Simulation summary

When Rb2Sn2O3 [R-3m] is calculated with DFT (r2SCAN), the modulus of rigidity (G) is 22.6 GPa, the tensile modulus is 54.1 GPa, the Poisson's ratio (μ) is 0.20, the mass density is 4.65 g/cm3, the bulk modulus of elasticity is 26.8 GPa and the universal anisotropic index is 1.3. In the lab, Cu2HgI4 (α, tetragonal) shows a density of 6.116 g/cm³. When copper mercury iodide (Cu2HgI4) [No. 111] is calculated with r2SCAN+rVV10, the modulus of rigidity (G) is 9.5 GPa, the tensile modulus is 25.4 GPa, the Poisson's ratio (μ) is 0.34, the mass density is 6.11 g/cm3, the bulk modulus of elasticity is 26.2 GPa and the universal anisotropic index is 0.94. In experiments on InTaO4 (P2/c), the bulk modulus is 179 GPa (powder, X-ray diffraction under pressure). We ran DFT (r2SCAN) on indium tantalum oxide (InTaO4) [No. 12] and found that its modulus of rigidity (G) is 48.9 GPa, its tensile modulus is 134 GPa, its Poisson's ratio (μ) is 0.37, its mass density is 6.99 g/cm3, its bulk modulus of elasticity is 176 GPa and its universal anisotropic index is 1.4. We ran r2SCAN+rVV10 on intermetallic Ba2Ni2Ga [No. 166] and found that its modulus of rigidity (G) is 9.7 GPa, its tensile modulus is 26.1 GPa, its Poisson's ratio (μ) is 0.35, its mass density is 5.48 g/cm3, its bulk modulus of elasticity is 25.6 GPa and its universal anisotropic index is 23. We ran DFT (r2SCAN) on scandium chromium carbide (Sc3CrC3) [No. 63] and found that its modulus of rigidity (G) is 83.7 GPa, its tensile modulus is 212 GPa, its Poisson's ratio (μ) is 0.26, its mass density is 3.95 g/cm3, its bulk modulus of elasticity is 149 GPa and its universal anisotropic index is 0.29. We ran DFT (r2SCAN) on intermetallic Nb8Pd [No. 139] and found that its modulus of rigidity (G) is 50.8 GPa, its tensile modulus is 139 GPa, its Poisson's ratio (μ) is 0.37, its mass density is 8.88 g/cm3, its bulk modulus of elasticity is 184 GPa and its universal anisotropic index is 0.09. We ran r2SCAN+rVV10 on strontium calcium lanthanum telluride (Sr2Ca3LaTe6) [No. 12] and found that its modulus of rigidity (G) is 26.0 GPa, its tensile modulus is 64.8 GPa, its Poisson's ratio (μ) is 0.25, its mass density is 4.93 g/cm3, its bulk modulus of elasticity is 42.7 GPa and its universal anisotropic index is 1.2. We ran r2SCAN+U on CsFe3(SeO3)2F6 [No. 164] and found that its modulus of rigidity (G) is 27.7 GPa, its tensile modulus is 69.8 GPa, its Poisson's ratio (μ) is 0.26, its mass density is 4.03 g/cm3, its bulk modulus of elasticity is 34.9 GPa and its universal anisotropic index is 2.8. When intermetallic CaMg8Cu4 [No. 139] is calculated with DFT (r2SCAN), the modulus of rigidity (G) is 26.0 GPa, the tensile modulus is 67.5 GPa, the Poisson's ratio (μ) is 0.30, the mass density is 3.33 g/cm3, the bulk modulus of elasticity is 55.2 GPa and the universal anisotropic index is 1.1. Experimentally, K2Zn(NH2)4 (P-1) has a density of 1.98 g/cm³ (single crystal, measured density). When K2Zn(NH2)4 [No. 2] is calculated with DFT (r2SCAN), the modulus of rigidity (G) is 6.8 GPa, the tensile modulus is 18.2 GPa, the Poisson's ratio (μ) is 0.33, the mass density is 2.05 g/cm3, the bulk modulus of elasticity is 17.0 GPa and the universal anisotropic index is 3.8. When Al2(SeO3)3 [P63/m] is calculated with DFT (r2SCAN), the modulus of rigidity (G) is 26.8 GPa, the tensile modulus is 66.6 GPa, the Poisson's ratio (μ) is 0.24, the mass density is 3.90 g/cm3, the bulk modulus of elasticity is 39.8 GPa and the universal anisotropic index is 2.4. When MgNiP2O7 [No. 5] is calculated with r2SCAN+U, the modulus of rigidity (G) is 68.2 GPa, the tensile modulus is 176 GPa, the Poisson's ratio (μ) is 0.29, the mass density is 3.66 g/cm3, the bulk modulus of elasticity is 138 GPa and the universal anisotropic index is 0.83. Experiment gives CeGaO3 (perovskite) a density of 7.333 g/cm³ (from unit-cell volume). We ran r2SCAN+U on cerium gallium oxide (CeGaO3) [No. 62] and found that its modulus of rigidity (G) is 85.4 GPa, its tensile modulus is 222 GPa, its Poisson's ratio (μ) is 0.30, its mass density is 7.31 g/cm3, its bulk modulus of elasticity is 182 GPa and its universal anisotropic index is 0.11. When intermetallic Ta4NbRu [No. 65] is calculated with DFT (r2SCAN), the modulus of rigidity (G) is 89.1 GPa, the tensile modulus is 236 GPa, the Poisson's ratio (μ) is 0.32, the mass density is 14.9 g/cm3, the bulk modulus of elasticity is 223 GPa and the universal anisotropic index is 0.15. We ran DFT (r2SCAN) on Ag2ScAsSe4 [Imma] and found that its modulus of rigidity (G) is 26.1 GPa, its tensile modulus is 69.7 GPa, its Poisson's ratio (μ) is 0.34, its mass density is 6.23 g/cm3, its bulk modulus of elasticity is 70.8 GPa and its universal anisotropic index is 0.07. We ran DFT (r2SCAN) on Na7O2I3 [No. 139] and found that its modulus of rigidity (G) is 16.9 GPa, its tensile modulus is 41.9 GPa, its Poisson's ratio (μ) is 0.24, its mass density is 3.48 g/cm3, its bulk modulus of elasticity is 26.5 GPa and its universal anisotropic index is 0.14.